First-principles data

| formula | space group | case | method | remark | result | experiment |
|---|---|---|---|---|---|---|
| LaRu2SiP | Fmm2 | - | GGA-PBEsol | - | average volume per atom 16.9 Å³/atom | - |
| Mg-Sc-Ir-Cu compound MgSc4Ir2Cu | R-3m, rhombohedral | neutral Cu-on-Mg antisite defect, 32-atom cell, chemical potentials of the pure elements | r2SCAN meta-GGA | - | E_f -0.49 eV | - |
| Co-Ni-Cu compound Co5NiCu4 | P3m1, trigonal | - | PBEsol+DMFT | - | maximum dynamically screened moment of a d shell in the paramagnetic state 0.989 μ_B; max. instantaneous d moment 1.638 μ_B | - |
| (010)-oriented Al5As3Sb2 surface | Cm, monoclinic | 4.2 Å thick | GGA-PBEsol | - | surface energy per unit area 0.59 J/m2 | - |
| Pb4O7Br | C2/m, monoclinic | distant dopant pair | DFT-LDA | doubtful: it includes the strain energy of another functional's geometry | binding energy E_b of the defect pair (negative for attraction) -0.598 eV | - |
| MgPb2Sn2S5 (magnesium lead tin sulfide) | R3m, rhombohedral | (11-20) slab, 8.0 Å thick | r2SCAN meta-GGA | - | surface energy per unit area 0.16 J/m2 | - |
| orthorhombic CaTiO3 | Pnma | Zr substituting for Ti, 1 in 8 | TM | doubtful: it includes the strain energy of another functional's geometry | substitution energy E_sub -0.35 eV | - |
| Y5S7 (yttrium sulfide) | C2/m, monoclinic | neutral Y-site vacancy (site 3 of 3), S-rich environment, 36 atoms per supercell | r2SCAN meta-GGA | - | E_f -2.12 eV | - |
| (010)-oriented Cs2TeO2F4 surface | C2/m, monoclinic | 9.4 Å thick | r2SCAN meta-GGA | - | surface energy per unit area 0.28 J/m2 | - |
| SrScAgTe3 (strontium scandium silver telluride) | P2_1/m, monoclinic | Mg atom occupying an Ag lattice site, 1 out of 4 | PET-MAD-S 1.6 (machine-learned potential) | - | substitution energy E_sub -1.08 eV | - |
| Cs5F4Cl | C2/m, monoclinic | neutral interstitial H atom, 30-atom cell, chemical potentials of the pure elements | TM | doubtful: it includes the strain energy of another functional's geometry | E_f 3.36 eV | - |
| Cd2HgTe3 (cadmium mercury telluride) | Pmn2_1, orthorhombic | (100) slab, 9.2 Å thick | HSE06 hybrid DFT | - | surface energy per unit area 0.19 J/m2 | - |
| Au-Cu-Zn compound AuCu4Zn4 | I4/mmm, tetragonal | Ag atom occupying a Zn lattice site, 1 out of 12 | HSE06 hybrid DFT | doubtful | density of states N(E) averaged over approximately E_F ± 0.4 eV 0.247 states/eV per atom | - |
| NbW2S3Se3 | P3m1, trigonal | - | HSE06+D3(BJ) | - | density of states N(E) averaged over approximately E_F ± 0.4 eV 0.212 states/eV per atom | - |
| Mg3Sc3CuGe2 (magnesium scandium copper germanide) | P-62m, hexagonal | - | PET-OMAD-S (machine-learned potential) | - | average volume per atom 18.6 Å³/atom | - |
| Cu-Al compound CuAl4 | I4/mmm, tetragonal | (110) slab, 6.0 Å thick | r2SCAN meta-GGA | - | surface energy per unit area 1.21 J/m2 | - |
| PdTe2 (palladium telluride) | Pnma, orthorhombic | neutral Te-site vacancy (site 2 of 2), simulation box of 24 atoms | r2SCAN meta-GGA | - | density of states N(E) averaged over approximately E_F ± 0.4 eV 0.477 states/eV per atom | - |
| Ta-Nb-Pd compound TaNbPd | P4/nmm, tetragonal | (100) slab, 6.5 Å thick | HSEsol+SOC | - | computed energy gap 0.00 eV | - |
| MgTa2O6 | P42/mnm | H substituting for O (site 2 of 2), 1 in 24 | HSE06 hybrid DFT | doubtful: the cell isn't fully relaxed | computed largest eigenvalue gap in the neighborhood of the Fermi level 4.326 eV; computed HOMO-LUMO energy gap ΔE_HL 0.000 eV; net spin magnetic moment per cell 0.750 μ_B; largest atomic spin magnetic moment 0.123 μ_B | undoped MgTa2O6 (P42/mnm): band gap = 4.28 eV (absorption edge in optical transmission) |
| Ru-Ir-Cu-Al compound Ru2IrCuAl2 | P4/mmm, tetragonal | (101) slab, 8.4 Å thick | BEEF-vdW | - | surface energy per unit area 2.40 J/m2 | - |
| Cd3Zn2S5 (cadmium zinc sulfide) | R3m, rhombohedral | P atom occupying a S lattice site (site 5 of 5), x_P = 5% | DFT-LDA | - | computed largest eigenvalue gap in the neighborhood of the Fermi level 0.980 eV; computed HOMO-LUMO energy gap ΔE_HL 0.000 eV | - |
| MnPt2Se6 (manganese platinum selenide) | - | P atom occupying a Se lattice site (next to 1 Mn and 2 Pt) in a sheet, 1 out of 18 | GGA-PBEsol | - | workfunction 5.20 eV | - |
| Zr-Ni-Al compound Zr2NiAl8 | P4/mmm, tetragonal | neutral Zr-site vacancy, simulation box of 33 atoms | TM | - | density of states N(E) averaged over approximately E_F ± 0.4 eV 0.353 states/eV per atom | - |
| HgZn2Te3 (mercury zinc telluride) | Cc, monoclinic | (010) slab, 19.8 Å thick | HSEsol | - | EA 3.97 eV | - |